Q: What does r2SCAN meta-GGA give for the (001) surface of ZnRuO4 (P2/c) (ending in O over O and ZnRu)?
A: The mean tensile surface stress (τ$_{11}$ + τ$_{22}$)/2 is -0.9 N/m.

Task: estimate the r2SCAN+U result for the (010) surface plane of ScNiLa$_2$O$_6$ (P2$_1$/c) (top layer O, then O and La$_2$NiScO$_2$).
Answer: local moment on the nickel atoms nearest the surface 1.03 μ_B

Task: estimate the r2SCAN meta-GGA result for the (001) surface plane of Ga$_2$Mn$_6$C (P4/mmm) (top layer Mn$_2$C, then MnGa).
Answer: E$_{vac}$ − E$_F$ 4.37 eV

Q: What does r2SCAN with HSE06 band edges give for N on the O site in HfMg$_2$O$_4$ (C2/m) (4i site at (0.45, 0, 0.21), under the growth conditions most favorable for the defect)?
A: The formation energy E$_f$ of the defect with charge +1 for a Fermi level at the top of the valence band is 1.07 eV, the formation energy E$_f$ of the defect with charge 0 for a Fermi level at the top of the valence band is 2.08 eV and the formation energy E$_f$ of the defect with charge -1 for a Fermi level at the top of the valence band is 4.44 eV.

Q: What does HSE06 hybrid DFT give for the (100) surface plane of VNa$_5$O$_5$ (Pbcm) (top layer a half layer of Na$_2$O$_2$, then 2 O, from the bulk band edges)?
A: The ionisation energy is 4.59 eV.

Q: What does r2SCAN with HSE06 band edges give for Hf on Al's site in alpha-Al2O3 (R-3c)?
A: The unpaired-spin count for q = +1 is 0.00, the unpaired-spin count for q = 0 is 1, the unpaired-spin count for q = -1 is 0.00 and the unpaired-spin count for q = -2 is 1.

Q: What does HSE06 hybrid DFT give for a S vacancy defect in GaAgSeS (I2$_1$2$_1$2$_1$)?
A: The (2+/0) thermodynamic transition level above the valence band edge is 0.82 eV, the (2+/0) thermodynamic transition level below the conduction band edge is 1.05 eV, the (0/−) thermodynamic transition level above the valence band edge is 1.50 eV and the (0/−) thermodynamic transition level below the conduction band edge is 0.36 eV.

Task: estimate the r2SCAN meta-GGA result for a neutral Ir vacancy defect in Cu3Au-type Ir$_3$Ta (iridium chemical potential at its upper limit).
Answer: formation energy 3.27 eV

Q: What does HSE06 hybrid DFT give for F on Te's site in 2H-MoTe2 (P63/mmc)?
A: The no-phonon line energy for electron trapping by the defect in charge state +1 is 0.68 eV, the reorganization energy for electron capture by the q = +1 defect is 0.31 eV, the mean phonon energy E$_{ph}$ for capture of an electron by the +1 charge state is 13 meV, the lower bound on the Huang–Rhys factor S for electron capture in charge state +1 is 23.6, the classical NMP barrier (e⁻ capture, initial charge state +1) is 0.11 eV and the luminescence peak if a centre of charge +1 captures an electron radiatively is 0.37 eV.

Task: estimate the r2SCAN meta-GGA result for the (210) surface plane of CoWP (Pnma) (top layer P, then W).
Answer: mean tensile surface stress (τ$_{11}$ + τ$_{22}$)/2 3.8 N/m

Task: estimate the HSE06 hybrid DFT result for Se on the P site in SrP$_2$ (P2$_1$/c) (4e (0.29, 0.63, 0.93)) (remark: further charges may be stable).
Answer: (+/−) thermodynamic transition level above the valence band edge 0.74 eV and (+/−) thermodynamic transition level below the conduction band edge 0.71 eV

Task: estimate the r2SCAN with HSE06 band edges result for S on the N site in Ge$_2$ON$_2$ (Cmc2$_1$) (chemical potentials set by the host's decomposition products).
Answer: formation energy E$_f$ of the defect with charge +1 for a Fermi level at the top of the valence band -0.83 eV and formation energy E$_f$ of the defect with charge -1 for a Fermi level at the top of the valence band 6.42 eV

Q: What does r2SCAN meta-GGA give for the (001) surface plane of Ti$_6$ZnN$_4$ (Cmcm) (top layer ZnTi, then Ti)?
A: The E$_{vac}$ − E$_F$ is 4.12 eV.

Task: estimate the r2SCAN with HSE06 band edges result for a Si-on-Al antisite in grossular (Al$_2$Ca$_3$Si$_3$O$_{12}$).
Answer: unpaired-spin count for q = +1 0.00, unpaired-spin count for q = 0 1 and unpaired-spin count for q = -1 0.00

Q: What does r2SCAN meta-GGA give for V2O(PO4) (I41/amd)?
A: The total magnetic moment per atom is 0.62 μ_B/atom.
When VP0.5O2.5 (alloy, C2/c) is measured, the saturation moment per atom is 0.0775 μB (2 K, magnetisation).

Task: estimate the r2SCAN meta-GGA result for a complex of In on the Hf site and Sc on the Hf site in m-hafnia.
Answer: (0/−) thermodynamic transition level above the valence band edge 0.07 eV and (−/2−) thermodynamic transition level above the valence band edge 0.28 eV